We ran HSEsol on monoclinic BiS3Sb (No. 8) and found that its calculated bandgap is 0.7 eV. When Si8CGe7 (C2) (-0.75% biaxial strain in the (001) plane) is calculated with DFT (PBEsol) (remark: doubtful: the gap is so narrow that the bands may be inverted), the CBM effective mass is 0.27 m₀. We ran PET-OMAD-S (machine-learned potential) on ScAlN2 (P4/mmm) and found that its GH is 173.7 GPa, its isotropic Young's modulus in the Voigt–Reuss–Hill (VRH) scheme is 407.2 GPa, its elastic tensor component C11 is 475.0 GPa, its elastic tensor component C12 is 45.45 GPa, its elastic tensor component C13 is 110.8 GPa and its elastic tensor component C33 is 380.1 GPa. We ran DFT (PBE) on orthorhombic Cr2NbSi6 (No. 21) (biaxially strained by -1% in the (001) plane) and found that its average volume per atom is 13 Å³/atom. We ran DFT (PBEsol) on hexagonal O4SiTi (No. 186) (biaxially strained by +1% in the (0001) plane) and found that its length of lattice vector a is 5.666 angstrom, its c lattice constant is 9.039 angstrom, its mass per unit volume is 1.850 g/cc, its avg. NN distance rNN is 1.664 angstrom, its shortest O–X distance (X in the first shell) is 1.637 angstrom and its distance from oxygen to the furthest atom in its first coordination sphere is 1.809 angstrom. When Sr2ZrTiO6 (P4mm) is calculated with r2SCAN meta-GGA (remark: doubtful: it includes the strain energy of another functional's geometry), the E − E(Pmm2) is 3.79 meV atom⁻¹. When rhombohedral ordered RbBa1.5Sr1.5 (No. 160) is calculated with SevenNet-0 (machine-learned potential) (remark: without LO-TO splitting), the highest phonon wavenumber at q = 0 (without LO–TO splitting) is 106 cm-1. When orthorhombic O5Ta2 (No. 59) is calculated with CHGNet 0.3.0 (machine-learned potential), the average volume per atom is 14 Å³/atom. Experimentally, O5Ta2 (Pmmm) has a volume of 12.73 Å³/atom (diffraction). When orthorhombic Ag5CuSn2 (No. 71) (biaxially strained by +1.6% in the (010) plane) is calculated with DFT (PBE), the length of lattice vector a is 3.671 angstrom, the lattice parameter b is 4.253 angstrom, the c lattice constant is 20.87 angstrom, the mass per unit volume is 8.566 g/cc, the avg. NN distance rNN is 2.837 angstrom and the shortest Sn–X distance (X in the first shell) is 3.038 angstrom. When monoclinic ordered W0.5Mo0.5Si2 (No. 12) is calculated with r2SCAN meta-GGA (remark: doubtful: it includes the strain energy of another functional's geometry), the heat of formation is -0.4 eV per atom. When monoclinic Ge3N8Si2Sn (No. 6) (biaxially strained by -0.5% in the (010) plane) is calculated with DFT (PBE), the elastic strain energy is 0.856 meV atom⁻¹ and the average in-plane normal stress (+ tensile, − compressive) is -1.949 GPa. When tetragonal MnO6Sr2Ti (No. 123) (uniaxial strain ∥ [110]: +1.2%) is calculated with DFT (PBEsol) (remark: not the ground state; doubtful), the DOS within ~0.2 eV of EF is 0.107 states/eV per atom and the spin polarization near the Fermi level is 97.06 %. When monoclinic O4Ru (No. 15) (biaxially strained by -1.5% in the (100) plane) is calculated with rev-vdW-DF2, the elastic strain energy is 1.090 meV atom⁻¹ and the average in-plane normal stress (+ tensile, − compressive) is -0.435 GPa. We ran DFT (PBEsol) on w-BN (No. 186) (remark: doubtful) and found that its Δn (ne − no) is 0.035. Experiment gives BN (hexagonal layered (hBN), P63/mmc) a size of the birefringence of 0.9 (single crystal, at 250 nm, optically negative, imaging spectroscopic ellipsometry). When monoclinic ordered GaP0.75As0.25 (No. 8) is calculated with DFT (PBE), the heat of formation is -0.4 eV per atom. We ran PET-OMat-S (machine-learned potential) on trigonal CSnTlV (No. 156) and found that its elastic tensor component C11 is 47.49 GPa, its elastic tensor component C12 is 39.09 GPa, its elastic tensor component C13 is 49.58 GPa, its elastic tensor component C33 is 118.6 GPa and its elastic tensor component C44 is 4.02 GPa. When Y2O3 (R-3c) (-1.6% biaxial strain in the (11-20) plane) is calculated with DFT (PBE), the length of lattice vector a is 5.753 angstrom, the c lattice constant is 14.95 angstrom, the mass per unit volume is 5.177 g/cc, the avg. NN distance rNN is 2.227 angstrom, the shortest O–X distance (X in the first shell) is 2.226 angstrom and the distance from oxygen to the furthest atom in its first coordination sphere is 2.362 angstrom. In the lab, unstrained Y2O3 (bixbyite, Ia-3) shows a density of 5.04 g/cm³. When BaTiTe2H2 (Pmm2) is calculated with PET-OMat-S (machine-learned potential), the K0 is 54 GPa. When hexagonal CNNbTa (No. 186) ((0001) plane strained biaxially by +1.6%, remaining dimensions unchanged) is calculated with DFT (PBEsol), the avg. NN distance rNN is 2.202 angstrom, the shortest N–X distance (X in the first shell) is 2.292 angstrom and the distance from nitrogen to the furthest atom in its first coordination sphere is 2.355 angstrom. When Mg2Ti3O8 (P63mc) (+1.5% uniaxial strain along [0001]) is calculated with DFT (PBEsol), the mean transverse normal strain is -0.268 %. When rhombohedral Cd4Hg3SeTe6 (No. 160) is calculated with DFT (PBE), the heat of formation is -0.3 eV per atom. When Ti3Nb2VN6 (Amm2) is calculated with DFT (PBE), the heat of formation is -1.4 eV per atom. We ran DFT (PBE) on hexagonal Ge2Ni2Si (No. 194) and found that its length of lattice vector a is 3.792 angstrom and its c lattice constant is 11.58 angstrom. When MgZnO2 (R-3m) (-1% uniaxial strain along [0001]) is calculated with GW (G₀W₀@PBE), the calculated bandgap is 4.6 eV. When Mg0.5Zn0.5O (alloy) is measured, the band gap is 4.5 eV (film).